PBE+D3(BJ) run on Ba2AgSb in Fm-3m, cubic, (110) plane strained biaxially by -1% (remark: without LO-TO splitting) finished: maximum zone-center phonon frequency (no LO-TO splitting) = 102 cm^-1
PBE0 run on cubic GeTe in Fm-3m, cubic (remark: doubtful) finished: theoretical band gap E_g = 1.03 eV [measured: GeTe (R3m): optical gap 0.8 eV (crystalline, approximate absorption edge, probably Burstein-shifted above the true gap)]
CHGNet 0.3.0 (machine-learned potential) run on A-type Lu2O3 in P-3m1, trigonal finished: atomic volume = 12.7 Å³ per atom [measured: Lu2O3 (I213): volume 13.94 Å³/atom (diffraction)]
PET-MAD-S 1.6 (machine-learned potential) run on CuGa5Se8 in P-42m, tetragonal, -1.2% [110] uniaxial strain finished: atomic volume = 23.8 Å³ per atom
r2SCAN run on Hf2P in P-62m, hexagonal, (0001) plane strained biaxially by -1.5% finished: atomic volume = 17.4 Å³ per atom
PBE run on BaSrHf2O6 in R3m, on the lattice of BaSrTi2O6 finished: orientationally averaged effective hole mass (harmonic average) = 1.161 mₑ
PBE0@PBE run on Bi4O3Se3, sheet finished: theoretical E_g^dir = 2.099 eV
LAK run on Ba2YTaO6 in Fm-3m finished: atomic volume = 15.5 Å³ per atom
PBE+D3(BJ) run on In3GaSe2S2 in P3m1, trigonal, (0001) plane strained biaxially by -2.4% finished: theoretical band gap E_g = 1.11 eV
SevenNet-0 (machine-learned potential) run on TiVO4 in I-4m2, started as F222 finished: relative energy vs. the Pmc21 polymorph = -4.69 meV per atom
LDA run on RuNbO4 in Cmmm finished: density of electronic states g(E) within roughly 0.2 eV on either side of the Fermi level = 0.672 states/eV per atom, spin polarization around the Fermi energy = -35.28 %, maximum atom-resolved spin moment = 0.515 Bohr magnetons
PET-OMAD-S (machine-learned potential) run on HfTiSi2 in Pmc2_1, orthorhombic, (001) plane strained biaxially by +1% finished: E_strained − E_unstrained = 2.502 meV per atom, average of the two in-plane principal stresses (tension taken as positive) = 2.556 GPa
PBE run on LaPtInSi2 in Pmm2, orthorhombic, -1% [100] uniaxial strain finished: DOS at E_F = 0.373 states/eV per atom, E_strained − E_unstrained = 0.403 meV per atom, axial stress under uniaxial loading (tensile positive) = -0.860 GPa
MACE-MPA-0 (machine-learned potential) run on CoCuSn in P6_3/mmc, hexagonal finished: polycrystalline shear modulus in the Voigt-Reuss-Hill approximation = 36.93 GPa, E_Hill = 100.7 GPa, elastic stiffness coefficient c11 = 185.0 GPa, elastic stiffness coefficient c12 = 130.5 GPa, elastic stiffness coefficient c13 = 57.32 GPa, elastic stiffness coefficient c33 = 251.9 GPa
PBE run on Co2Ni3Si10 in Immm, orthorhombic, under +0.75% shear between [100] and [001] finished: density of electronic states g(E) within roughly 0.4 eV on either side of the Fermi level = 0.185 states/eV per atom, E_strained − E_unstrained = 0.106 meV per atom, shearing stress (τ) = 0.347 GPa
r2SCANh run on La2PbHfO6 in R-3, rhombohedral finished: theoretical E_g^dir = 3.744 eV
MACE-MPA-0 (machine-learned potential) run on ScGaN2 in R-3m, rhombohedral, under uniaxial strain of +1.5% in the [0001] direction, other dimensions fixed finished: E_strained − E_unstrained = 2.695 meV per atom, axial stress under uniaxial loading (tensile positive) = 5.398 GPa
PET-MAD-S 1.6 (machine-learned potential) run on InAlN2 in P-4m2, tetragonal, constrained to the GaAlN2 lattice finished: elastic stiffness coefficient c44 = 108.0 GPa, ν_VRH = 0.391, polycrystalline longitudinal sound velocity = 8.034 km/s, transverse acoustic velocity v_T in polycrystalline form = 3.398 km/s, Debye temperature derived from elastic moduli = 515.9 K
SevenNet-0 (machine-learned potential) run on In2SbAs in P-4m2, tetragonal finished: elastic stiffness coefficient c44 = 15.23 GPa, ν_VRH = 0.353, empirical Vickers hardness estimate = 1.982 GPa, polycrystalline longitudinal sound velocity = 3.284 km/s, transverse acoustic velocity v_T in polycrystalline form = 1.564 km/s, Debye temperature derived from elastic moduli = 163.3 K
PBE run on LaScAl2O6 in P4/mmm, tetragonal, constrained to the LaYAl2O6 lattice finished: electron effective mass = 0.84 mₑ
PBE run on NbCoNiAl in P4mm, tetragonal (remark: without LO-TO splitting) finished: maximum zone-center phonon frequency (no LO-TO splitting) = 327 cm^-1
MACE-MPA-0 (machine-learned potential) run on La3LuO6 in Cm, monoclinic (remark: without LO-TO splitting) finished: maximum zone-center phonon frequency (no LO-TO splitting) = 514 cm^-1
PBE+D3(BJ) run on As in Cmce finished: density = 5.726 g/cm3, average nearest-neighbor distance = 2.489 angstrom, lattice parameter a = 3.752 angstrom, b lattice parameter = 10.82 angstrom, c-axis length = 4.280 angstrom, avg. NN distance at the As site (3 neighbors) = 2.505 angstrom [measured: density 5.577 g/cm³ (arsenolamprite, X-ray density), a = 3.64, b = 11.09, c = 4.46 Å (orthorhombic black-phosphorus type, X-ray diffraction, on the paper's own axes)]
HSE06@PBE run on Ge3Si3N8 in Pm, monoclinic, +0.5% [100] uniaxial strain finished: theoretical band gap E_g = 4.58 eV